An atomically thin sheet of S$_4$Se$_2$Sn$_3$ [P$\bar{1}$] (2-layer-thick film) was studied in SCAN, where its theoretical energy gap equals 1.5 eV.
Ga$_5$La$_4$Y(110) [P4/mmm] (7.8 Å slab) was studied in AM05, where its theoretical energy gap equals 0.0 eV.
HgTe$_5$Zn$_4$(100) [I$\bar{4}$m2] (4.4 Å slab) was studied in HSE06, where its theoretical energy gap equals 2.5 eV.
An atomically thin sheet of CaClO [C2/m] (1-layer-thick film) was studied in HISS, where its theoretical energy gap equals 6.3 eV.
An atomically thin sheet of Se$_4$Tl$_4$Zr [C2/m] (2-layer-thick film) was studied in vdW-DF, where its theoretical energy gap equals 1.1 eV.
Within HISS, GaIrV [P$\bar{6}$2m] is found to have a theoretical energy gap of 0.0 eV.
BiInSe$_3$(100) [Pnma] (14.7 Å slab) was studied in HISS, where its theoretical energy gap equals 1.9 eV. Measurements on BiInSe3 (alloy, R-3m) find a band gap of 0.85 eV (film, optical).
Within HSE06, YNbSi [I4/mmm] is found to have a theoretical energy gap of 0.0 eV.